Computed values

We ran DFT (LDA) on Li2CuSb [#194] and found that its cell volume per atom is 17 Å³ per atom.
We ran DFT (r2SCAN) on TiSiO4 [#119] (+2.4% uniaxial strain along [110]) and found that its cell volume per atom is 10 Å³ per atom.
When ordered Sc0.5In0.5N [#160] (+0.8% biaxial strain in the (0001) plane) is calculated with DFT-PBEsol, the cell volume per atom is 15 Å³ per atom.
When L12 PdCu3 [Pm-3m] (+1.6% biaxial strain in the (001) plane) is calculated with optB86b-vdW, the cell volume per atom is 13 Å³ per atom. As measured, unstrained PdCu3 (Pm-3m) has a volume of 12.56 Å³/atom (diffraction).
When Ba2MgWSe6 [Fm-3m] is calculated with DFT-PBEsol, the cell volume per atom is 26 Å³ per atom.
When alpha-Zr2N2S is calculated with PET-MAD-S 1.6 (machine-learned potential), the cell volume per atom is 15 Å³ per atom. In experiments on it, the volume is 14.43 Å³/atom (diffraction).
When D022 TiAl3 (+1.5% biaxial strain in the (001) plane) is calculated with DFT (r2SCAN), the cell volume per atom is 16 Å³ per atom.
When strontiofluorite (SrF2) is calculated with DFT (LDA), the cell volume per atom is 15 Å³ per atom. In the lab, it shows a volume of 16.26 Å³/atom (diffraction).
We ran PET-OMAD-S (machine-learned potential) on half-Heusler TaRuSb and found that its cell volume per atom is 19 Å³ per atom.
When LaB2C2 [#127] is calculated with PET-OMAD-S (machine-learned potential), the cell volume per atom is 11 Å³ per atom. Experiment gives it a volume of 11.55 Å³/atom (diffraction).
We ran DFT-PBEsol on wurtzite AlN [#186] (-1.5% biaxial strain in the (0001) plane) and found that its cell volume per atom is 10 Å³ per atom. In the lab, unstrained AlN (P63mc) shows a volume of 10.43 Å³/atom (diffraction).
We ran PET-OMAD-S (machine-learned potential) on NbP2 [#12] and found that its cell volume per atom is 16 Å³ per atom.
When AgAl [#187] is calculated with DFT-PBEsol, the cell volume per atom is 16 Å³ per atom. As measured, AgAl (R-3m) has a volume of 17.18 Å³/atom (diffraction).
When PtS [#131] is calculated with PET-OMat-S (machine-learned potential), the cell volume per atom is 19 Å³ per atom. As measured, it has a volume of 18.36 Å³/atom (diffraction).
When cubic InP [#216] (+3% uniaxial strain along [001]) is calculated with DFT-PBEsol, the cell volume per atom is 26 Å³ per atom. Experimentally, unstrained InP (F-43m) has a volume of 25.27 Å³/atom (diffraction).
We ran DFT-PBE on rock-salt KBr and found that its cell volume per atom is 38 Å³ per atom. Experiment gives it a volume of 35.94 Å³/atom (diffraction).
When HfNbC2 [#141] is calculated with AM05, the cell volume per atom is 12 Å³ per atom.
When C54-TiSi2 is calculated with MACE-MPA-0 (machine-learned potential), the cell volume per atom is 14 Å³ per atom. Measurements on it find a volume of 14.14 Å³/atom (diffraction).
When ordered CdTe0.5Se0.5 [#115] is calculated with bond-order (force field), the cell volume per atom is 31 Å³ per atom.
We ran DFT (r2SCAN) on TiWAlC [#186] and found that its cell volume per atom is 13 Å³ per atom.
We ran DFT-PBEsol on rock-salt CaS and found that its cell volume per atom is 22 Å³ per atom. As measured, it has a volume of 23.03 Å³/atom (diffraction).
We ran PET-OMAD-S (machine-learned potential) on PtAu [#123] and found that its cell volume per atom is 16 Å³ per atom.
We ran GFN1-xTB (tight binding) on ordered In0.5Ga0.5N [#115] (+1% biaxial strain in the (110) plane) and found that its cell volume per atom is 15 Å³ per atom.
We ran RPBE on HfMo2 [#227] and found that its cell volume per atom is 18 Å³ per atom. Measurements on it find a volume of 17.97 Å³/atom (diffraction).
When NaNCO [#160] (+1% biaxial strain in the (11-20) plane) is calculated with AM05, the cell volume per atom is 15 Å³ per atom. In the lab, unstrained NaNCO (R3m) shows a volume of 13.93 Å³/atom (diffraction).
We ran DFT-PBEsol on galena (PbS) (+2% biaxial strain in the (001) plane) and found that its cell volume per atom is 27 Å³ per atom. Experimentally, unstrained PbS (Fm-3m) has a volume of 26.06 Å³/atom (250 K, diffraction).
When bcc Cr (at 4 GPa) is calculated with MEAM (force field), the cell volume per atom is 12 Å³ per atom. Measurements on Cr (Im-3m) at ambient pressure find a volume of 11.99 Å³/atom (diffraction).
We ran PET-MAD-S 1.6 (machine-learned potential) on CaSnN2 [#166] and found that its cell volume per atom is 19 Å³ per atom.
We ran DFT-PBEsol on zinc-blende AlAs (+1% uniaxial strain along [001]) and found that its cell volume per atom is 23 Å³ per atom. In the lab, unstrained AlAs (F-43m) shows a volume of 22.67 Å³/atom (diffraction).
We ran PBE+D3 on NaInSe2 [#166] (at 1 GPa) and found that its cell volume per atom is 23 Å³ per atom. Experiment gives NaInSe2 (R-3m) at ambient pressure a volume of 23.79 Å³/atom (diffraction).
When Ir3Sn2S2 [#166] is calculated with SevenNet-l3i5 (machine-learned potential), the cell volume per atom is 19 Å³ per atom.
We ran rev-vdW-DF2 on hexagonal close-packed Zn (+1.2% uniaxial strain along [11-20]) and found that its cell volume per atom is 15 Å³ per atom. Experimentally, unstrained Zn (P63/mmc) has a volume of 15.21 Å³/atom (diffraction).